Simulation summary

Crystal, Space group, System, Theory, Remark, Volume per atom [Å^3/atom], measured
YbB2, P6/mmm, -, DFT (r2SCAN), -, 11.6, volume 11.38 Å³/atom (diffraction)
Ti0.744Zr0.256S2, P-3m1, random alloy, r²SCAN+rVV10, -, 20.2, -
Sc5As4Se, Immm, -, DFT (r2SCAN), -, 20.5, -
FeWTe2, P3m1, -, r²SCAN+rVV10, -, 22.9, -
perovskite YTiO3, Pnma, -, r²SCAN+U, -, 11.6, "volume 11.55 Å³/atom (293 K, diffraction)"
Ba7Fe(BO3)6, P-1, -, DFT (r2SCAN), -, 14.7, -
MgZr5N6, C2/m, -, DFT (r2SCAN), -, 11.8, -
Y3Zr3FeSb2, P-62m, chemically disordered alloy, r²SCAN+rVV10, "The cell didn't keep the structure that is given, since the atoms of one kind of site moved 0.24 Å together, so its values are those of a distorted form", 24.0, -
Ba2SeI2, R-3m, -, r²SCAN+rVV10, -, 44.3, -
Sr3GeO5, P4/ncc, -, DFT (r2SCAN), -, 15.4, -
BiF5, I4/m, -, r²SCAN+rVV10, -, 14.0, volume 15.26 Å³/atom (diffraction)
Pb0.5Ir0.5O2, P4_2/mnm, chemically disordered alloy, DFT (r2SCAN), -, 12.4, -